Computed values

Within DFT (LDA), LaN2 (Fm-3m) is found to have a density of states within about 0.2 eV of the Fermi energy of 1.344 states/eV per atom and an average electron speed at the Fermi level of 3.105 10⁵ m/s.

rock-salt LaN (Fm-3m, no. 225) (3 GPa) was studied in revTPSS, where its volume per atom equals 18.1 Å³ per atom. Measurements on LaN (Fm-3m) at ambient pressure find a volume of 18.62 Å³/atom (diffraction).

ScGe2SbTe5 (P3m1) (+2% biaxial strain in the (0001) plane, other dimensions held) was studied in M11, where its theoretical electronic band gap equals 3.92 eV.

Within PET-OMat-S (machine-learned potential), pyrite-type NiP₂ is found to have a speed of sound (longitudinal, polycrystalline) of 7.259 km s⁻¹, a transverse elastic wave velocity in the polycrystal of 4.224 km s⁻¹ and an elastic-constant Debye temperature TD of 585.2 K.

Within HLE17, Mg₂HgZnTe₄ (R3m, no. 160) is found to have a me* of 0.14 mₑ.

Within DFT-PBEsol, Ti₂Co (I4/mmm, no. 139) (under uniaxial strain of +2.4% in the [110] direction) is found to have a density of states within about 0.2 eV of the Fermi energy of 0.906 states/eV per atom, an average electron speed at the Fermi level of 2.760 10⁵ m/s, a spin polarisation of the electronic states near the Fermi level of 4.26 %, a largest atomic spin magnetic moment of 0.350 Bohr magnetons, an energy difference ΔE with respect to the unstrained lattice of 4.124 meV per atom and an applied uniaxial stress (σ > 0 for tension) of 4.042 GPa.

Within PBEsol+SOC, Fe₂ZnSi (P4/mmm, no. 123) (under uniaxial strain of +3% in the [001] direction) is found to have a magnetization M of 0.34 Bohr magnetons per atom.

Within DFT-r2SCAN, Ti3Ni2Si3Ge (Cm) is found to have a density ρ of 5.594 g/cm³, a mean nearest-neighbor separation of 2.334 Å, a cell parameter a of 9.284 Å, a b-axis length of 3.885 Å, a unit-cell parameter c of 7.407 Å and a ∠(a, c) of the conventional cell of 111.8 degrees.

InAl₄As₄Sb (I-4m2, no. 119) was studied in DFT-PBEsol, where its me* equals 0.09 mₑ.

Within optB86b-vdW, CoTe (I-4m2, no. 119) is found to have a volume per atom of 22.3 Å³ per atom.

NaAlW₂O₈ (P-3m1, no. 164) was studied in MACE-MPA-0 (machine-learned potential), where its volume per atom equals 15.3 Å³ per atom.

Within DFT-r2SCAN, Ta₂Se₃ (P2₁/m, no. 11) (-3% isotropic strain within the (001) plane) is found to have a cell parameter a of 6.412 Å, a b-axis length of 3.323 Å, a unit-cell parameter c of 9.430 Å, a density ρ of 10.16 g/cm³, a mean nearest-neighbor separation of 2.566 Å and a minimum first-shell distance around Se of 2.502 Å. As measured, Ta2Se3 (P21/m) has a = 6.495, b = 3.408, c = 9.206 Å (cell quoted from ICSD 42982, on the paper's own axes). As measured, unstrained Ta2Se3 (Mo2S3 type, P21/m) has a density of 10.04 g/cm³ (X-ray density, X-ray diffraction).

Hf₂Zr₃N₄ (P-3m1, no. 164) (6 GPa) was studied in DFT-PBEsol, where its volume per atom equals 12.6 Å³ per atom.

IrPt₅ (C2/m, no. 12) was studied in DFT-r2SCAN, where its minimum first-shell distance around Pt equals 2.725 Å and its maximum distance from Pt to its first-shell neighbors equals 2.828 Å.

Ti2Nb2MoNi (P4mm) was studied in EV93, where its density of states within about 0.2 eV of the Fermi energy equals 1.083 states/eV per atom.

MnAsSiO (Pmma) was studied in PET-OMat-S (machine-learned potential) (remark: not the ground state; doubtful: it relaxed to a cell whose proportions differ from the given one's by over 8%), where its volume per atom equals 15.7 Å³ per atom.